beta-Ge3N4 (P63/m) | DFT-HSE06 | calculated Eg: 3.47 eV
KSr2AsI2 (P-6m2) | HSE06@PBE | calculated Eg: 1.69 eV
rhombohedral BiAlO3 | rSCAN | calculated Eg: 3.33 eV
Ni3Ag3Sn2 (Pmm2), (010) in-plane biaxial strain of -1% | DFT-PBE | calculated Eg: 0.00 eV
LuScAuGa (F-43m) | DFT (LDA) | calculated Eg: 0.00 eV
ZrTiSn2Se8 (P2/m), at the lattice parameters of ZrTiSn2S8 | DFT-r2SCAN | calculated Eg: 0.00 eV
CdMnTe2 (Cm), strained +1.5% in shear between [100] and [010] | HSEsol (remark: doubtful: the step to a band edge, which was taken from another method's bands, may not hold here) | calculated Eg: 2.11 eV; vs experimental value: unstrained CdMnTe2 (alloy, F-43m): band gap = 2.2 eV (293 K, optical absorption edge)
NbWMo2S8 (Pmm2), at 3 GPa | DFT (LDA) | calculated Eg: 0.00 eV
HfTa4C5 (Immm), uniaxial [001] strain of +0.5% | DFT-r2SCAN | calculated Eg: 0.00 eV
SrTiO3 (P4mm) | HSEsol | calculated Eg: 3.23 eV; vs experimental value: SrTiO3 (perovskite): band gap = 3.2 eV (approximate value)
ScInAl2O6 (P-3m1) | GW (G0W0 from PBE) | calculated Eg: 4.74 eV
Na2SrSiS4 (I-42m) | HSE06@PBE | calculated Eg: 4.09 eV; vs experimental value: Na2SrSiS4 (trigonal): band gap = 3.87 eV
InGa2BP4 (P3m1) | DFT-r2SCAN | calculated Eg: 0.35 eV
zinc-blende CdS (F-43m) | PBE+D3(BJ) | calculated Eg: 1.12 eV; vs experimental value: band gap = 2.42 eV (sphalerite, 298 K)
GaAlAsSb (R3m), +2.4% biaxial strain in (0001), no Poisson relaxation | rSCAN | calculated Eg: 0.00 eV
cubic SrF2 (Fm-3m) | DFT-HSE06 | calculated Eg: 8.82 eV
Sr2ZrRuO6 (P4/mmm) | AM05 (remark: not the ground state) | calculated Eg: 0.00 eV
laffittite (AgHgAsS3), (001) in-plane biaxial strain of -3% | LAK | calculated Eg: 1.72 eV; vs experimental value: unstrained AgHgAsS3 (Cc): band gap = 1.9 eV (powder)
Sn4S7Se (R3m), uniaxial [11-20] strain of +2.4% | HSE06@PBE | calculated Eg: 1.58 eV
WZ GaAs | mBJ | calculated Eg: 1.51 eV; vs experimental value: GaAs (phase not stated): band gap = 1.42 eV (298 K, direct, intrinsic)
W3MoSe8 (Pmm2), uniaxial [100] strain of -1.6% | HSE06@PBE | calculated Eg: 1.37 eV
BC2N (Pmm2), (100) in-plane biaxial strain of -2.25% | HSE06@PBE | calculated Eg: 2.92 eV; vs experimental value: unstrained BC2N (phase not stated): band gap = 2.0 eV
CaZnC2O6 (R-3) | DFT (LDA) | calculated Eg: 3.95 eV
ZrTiNbN3 (P3m1), strained +3.6% in shear between [11-20] and [0001] | DFT-r2SCAN | calculated Eg: 0.00 eV